Crystal	Space group	System	lab value	Functional	Bulk modulus [GPa]
GdU4N5 (gadolinium uranium nitride)	P2_1/m	-	-	DFT-r2SCAN	173
MgRhSi	Pnma	-	-	DFT-r2SCAN	138
MgSO4	Cmcm	-	bulk modulus 64.11 GPa (neutron powder diffraction to 6.4 GPa at room temperature)	r²SCAN+rVV10	81
Li4Sc2Nb2C3 (lithium scandium niobium carbide)	P-3m1	-	-	DFT-r2SCAN	46
SrThZn4Si4	P4/mmm	-	-	r²SCAN+rVV10	78
FeAlO3 (iron aluminum oxide)	R-3	-	-	r²SCAN+U	233
NiAs-type CuSn	-	-	-	DFT-r2SCAN	90
siderite (FeCO3)	R-3c	-	bulk modulus 117 GPa (siderite, 300 K)	DFT-r2SCAN	124
Li4WO5	P-1	-	-	DFT-r2SCAN	94
BaSrMn2O6 (barium strontium manganese oxide)	Fm-3m	-	-	r²SCAN+U	179
La-Zn compound La3Zn11	Immm	-	-	DFT-PBE	64
PbZnF6	R-3	-	-	r²SCAN+rVV10	34
K2PdF6	P-3m1	-	-	DFT-r2SCAN	33
α-CsCl	-	-	bulk modulus 18.2 GPa (isothermal, zero pressure)	r²SCAN+rVV10	21
LiI (lithium iodide)	P6_3/mmc	-	LiI (NaCl structure, Fm-3m): bulk modulus 16.84 GPa (Murnaghan fit to 45 kbar, piston displacement compression)	DFT-r2SCAN	21
ScTh2PS4	Pbam	-	-	DFT-r2SCAN	81
sphene (CaTiSiO5)	C2/c	-	bulk modulus 131.4 GPa (titanite A2/a, isothermal, high-pressure A2/a phase, fit to data above 3.6 GPa, K' fixed at 4, high-pressure X-ray diffraction)	DFT-r2SCAN	136
NaCl-type CuCl	-	-	CuCl (cubic ZnS type, F-43m): bulk modulus 40 GPa (mean cation polyhedral modulus, equals crystal's by symmetry)	r²SCAN+rVV10	72
La-Pt-Ga compound LaPtGa4	Cmcm	spin polarisation off	-	DFT-r2SCAN	90
KVN2 (potassium vanadium nitride)	P4/nmm	-	-	r²SCAN+rVV10	86
Li2LaLuSn2	P-3m1	-	-	DFT-r2SCAN	54
cristobalite SiO2	P4_12_12	-	bulk modulus 16.4 GPa (single crystal, Brillouin scattering)	DFT-r2SCAN	15
Ni-Au-Sn compound NiAuSn2	P-3m1	-	-	DFT-r2SCAN	110
Tl5ScO4 (thallium scandium oxide)	C2/c	-	-	r²SCAN+rVV10	26